With r²SCAN, we obtain for Zr2WGe6 [C222] a mean density of states in a window of roughly ±0.2 eV centred on EF of 0.245 states/eV per atom, a G_VRH of 104.3 GPa, a Hill Young's modulus EH of 250.3 GPa, a polycrystalline Poisson's ratio ν (Hill average) of 0.200, an isotropic aggregate VP of 5.641 km s⁻¹ and a polycrystalline transverse sound velocity of 3.456 km s⁻¹.
Calculations on orthorhombic C1 Ge3 [Imm2, #44] with MS0 yield a theoretical energy gap of 0.0 eV.
Calculations on tetragonal Fe-Pt-Pd-Ag compound Fe6PtPdAg2 [P4mm, #99] (lattice fixed to that of Fe6PtPdNi2) with HSE (remark: doubtful) yield a spin polarization ratio near the Fermi energy of -44.87 %.
Calculations on rhombohedral P [R-3m, #166] (6 GPa) with DD-r2SCANH yield a theoretical Eg (direct) of 1.749 eV. When P (black phosphorus (orthorhombic, layered), Cmce) at ambient pressure is measured, the band gap is 0.28 eV (12 K, FTIR reflectivity).
With GGA-PBEsol, we obtain for monoclinic C1 N4 Si1 Sr2 [C2/m, #12] (-2.4% biaxial strain parallel to (001), zero out-of-plane strain) a lowest optical phonon frequency at Γ (imaginary shown as negative) of 95.40 1/cm, an average ε∞ of 4.139 and a zero-frequency electronic refractive index (directional average) of 2.034.
Calculations on Hf2Zr2TiO10 [R3m] with r²SCAN yield an electron effective mass of 3.55 mₑ.
Calculations on Sn2Pb2SeTe3 [Cmmm] (at 2 GPa) with r²SCAN yield an a of 8.894 angstrom, a length of lattice vector b of 12.55 angstrom, a unit-cell edge length c of 4.452 angstrom, a mass per unit volume of 7.444 g/cm3, a nearest-neighbor distance averaged over all atoms of 3.101 angstrom and a shortest Sn–X distance (X in the first shell) of 3.084 angstrom.
Calculations on tetragonal C4 Co1 Cs1 O4 [I-4, #82] with r²SCAN yield an enthalpy of formation of -0.9 eV/atom.
With RPA@r2SCAN, we obtain for tetragonal Pd-Au-Al compound Pd2AuAl [P4/mmm, #123] an enthalpy of formation of -0.7 eV/atom.
With mBEEF, we obtain for Ca4RhAg3 [R-3m] an enthalpy of formation of -0.3 eV/atom.
Calculations on trigonal Ge2 Pb1 S1 Se2 [P3m1, #156] with mBEEF yield a theoretical Eg (direct) of 0.292 eV.
Calculations on rhombohedral Ta-Nb-Ru-Co compound TaNbRuCo3 [R3m, #160] with r²SCAN yield a theoretical energy gap of 0.0 eV.